cubic ZrIrAuIn (space group F$\bar{4}$3m) by DFT-HSE06 => computed E$_{g}$ 0.00 eV
chalcopyrite-type zinc silicon phosphide, at p = 2.5 GPa by DFT-HSE06 => computed E$_{g}$ 1.96 eV [expt.: ZnSiP2 (chalcopyrite, I-42d) at ambient pressure: band gap = 2.15 eV (single crystal, 77 K, pseudodirect, lowest of three valence bands, polarized optical absorption)]
ZnSnPAs (space group R3m) by DFT-r2SCAN => lowest optical-branch frequency at the BZ center (negative for an imaginary mode) 58.08 cm-1, mean phonon thermal conductivity κ$_{ph}$ at a temperature of 300 K 20.54 W/m·K, phonon thermal conductivity κ$_{ph}$ in the plane normal to c at room temperature 25.83 W/m·K, κ$_{L}$ along the c axis at room temperature 9.954 W/m·K, lattice thermal conductivity (κ$_{xx}$ + κ$_{yy}$ + κ$_{zz}$)/3 at room temperature with one isotope per element 21.81 W/m·K [expt.: ZnSnPAs (alloy, I-42d): thermal conductivity = 2.3 W/(m K) (300 K, flash thermal diffusivity)]
monoclinic potassium dititanate (space group C2/m) by WC (remark: doubtful: it includes the strain energy of another functional's geometry) => E$_{form}$ -2.74 eV/atom